Task: estimate the DFT (PBE) result for SnSi5 (space group P3m1) (remark: doubtful: the gap is so narrow that the bands may be crossed or inverted).
Answer: calculated smallest direct gap 0.410 eV

Q: What does DFT (PBE) give for Ru3CoAl6 (space group P3m1) (+1% uniaxial strain along [1-100])?
A: The density of states within about 0.2 eV of the Fermi level is 0.512 states/eV per atom.

Q: What does DFT (PBEsol) give for Ta3V3B8 (space group Cm) (-3.6% biaxial strain in the (001) plane, other dimensions held)?
A: The density of states within about 0.4 eV of the Fermi level is 0.323 states/eV per atom, the energy relative to the unstrained cell is 62.68 meV/atom and the mean in-plane stress, positive in tension is -32.17 GPa.

In experiments on CaSO4 (Cmcm) at ambient pressure, the volume is 12.73 Å³/atom (diffraction).
Task: estimate the DFT (PBEsol) result for CaSO4 (space group F-43m) (at 2 GPa).
Answer: volume 24.3 Å³ per atom

Q: What does DFT (r2SCAN) give for Ca2SnO4 (space group Pbam) (on the lattice of Ca2PbO4)?
A: The mean distance to the nearest neighbour is 2.189 Å and the mean distance from the Sn site to its 6 nearest neighbours is 2.143 Å.

Q: What does DFT (PBEsol) give for HfZr2N3 (space group P2/m) (+1.5% biaxial strain in the (001) plane, other dimensions held)?
A: The density of states within about 0.4 eV of the Fermi level is 0.335 states/eV per atom.

Task: estimate the DFT (PBE) result for Ti4AlCN4 (space group R3m).
Answer: formation energy -1.38 eV per atom

Q: What does DFT (r2SCAN) give for InSc2AlN4 (space group P-4m2) (+1.5% biaxial strain in the (001) plane)?
A: The energy relative to the unstrained cell is 2.089 meV/atom and the mean in-plane stress, positive in tension is 1.590 GPa.

Q: What does SevenNet-l3i5 (machine-learned potential) give for ZrGe2SiO8 (space group P2/m)?
A: The energy relative to the Pmmm order is -24.72 meV/atom.

Q: What does MACE-MPA-0 (machine-learned potential) give for GeBi2S2Te2 (space group I-4m2)?
A: The formation energy is -0.08 eV per atom.

Task: estimate the SevenNet-l3i5 (machine-learned potential) result for In2GaAlN4 (space group R3m).
Answer: volume 13.6 Å³ per atom

Task: estimate the DFT (PBEsol) result for GaAlS3 (space group R-3c).
Answer: volume 18.1 Å³ per atom

Q: What does PET-OMAD-S+D3(BJ) (machine-learned potential) give for WMo2Si6 (space group C222) (+1.6% uniaxial strain along [010], other dimensions held)?
A: The energy relative to the unstrained cell is 4.333 meV/atom and the uniaxial stress, positive in tension is 6.496 GPa.

Q: What does DFT (LDA) give for TiS2 (space group P-3m1) (+3% biaxial strain in the (0001) plane, other dimensions held) (remark: without LO-TO splitting)?
A: The highest zone-center phonon frequency is 361 cm⁻¹.

Task: estimate the DFT (PBEsol) result for Mg2ZnO3 (space group I4/mmm) (+0.75% biaxial strain in the (001) plane) (remark: without LO-TO splitting).
Answer: highest zone-center phonon frequency 560 cm⁻¹

Task: estimate the revPBE result for Mg3CdZn2Se6 (space group P3m1) (+3.38% shear strain between [1-100] and [0001]).
Answer: hole mass (harmonic mean over directions) 0.474 m_e

Experiment gives MgTiO3 (R-3) a volume of 10.26 Å³/atom (diffraction).
Q: What does rigid-ion Morse (force field) give for geikielite (MgTiO3) (space group R-3)?
A: The volume is 10.6 Å³ per atom.

Task: estimate the rSCAN result for ScGa3N4 (space group Pm-3m) (+1% biaxial strain in the (110) plane).
Answer: volume 10.1 Å³ per atom

Task: estimate the DFT (PBEsol) result for AlVN2H (space group P-6m2) (-1% biaxial strain in the (0001) plane).
Answer: strain normal to the (0001) plane 0.171 %

Q: What does rVV10 give for PbCdS2 (space group P4/mmm)?
A: The formation energy is -0.60 eV per atom.

Q: What does r²SCAN+D3(BJ) give for PbHgSe2 (space group P3m1) (on the lattice of PbHgS2)?
A: The mean distance to the nearest neighbour is 2.663 Å and the mean distance from the Se site to its 3 nearest neighbours is 2.663 Å.

Task: estimate the hybrid DFT (HSE06) result for a sheet of Hf2TiS3Se3.
Answer: calculated band gap 1.14 eV

Task: estimate the DFT (PBEsol) result for Mg2ZrTiO6 (space group P4/mmm).
Answer: shear modulus (Hill average) 78.85 GPa, Young's modulus (Hill average) 206.2 GPa, elastic constant C11 281.6 GPa, elastic constant C12 168.7 GPa and elastic constant C13 91.05 GPa

Q: What does DFT (r2SCAN) give for ThPt2Si2 (space group I4/mmm) (-3.6% biaxial strain in the (100) plane)?
A: The density of states within about 0.2 eV of the Fermi level is 0.413 states/eV per atom, the energy relative to the unstrained cell is 47.23 meV/atom and the mean in-plane stress, positive in tension is -12.32 GPa.